With r²SCAN, we obtain for zircon-type YPO4 (remark: doubtful: it includes the strain energy of another functional's geometry) a heat of formation of -3.4 eV/atom.
With rVV10, we obtain for 2H epsilon-GaSe (remark: doubtful: it includes the strain energy of another functional's geometry) a heat of formation of -0.5 eV/atom. In experiments on GaSe (P-6m2), the formation enthalpy is -159 kJ/mol (298 K).
Calculations on LuTaO4 in P-4m2 with RPBE (remark: doubtful: it includes the strain energy of another functional's geometry) yield a heat of formation of -2.8 eV/atom.
Calculations on Na2Tl3MnF9 in No. 26 with PBE+U yield a heat of formation of -2.5 eV/atom.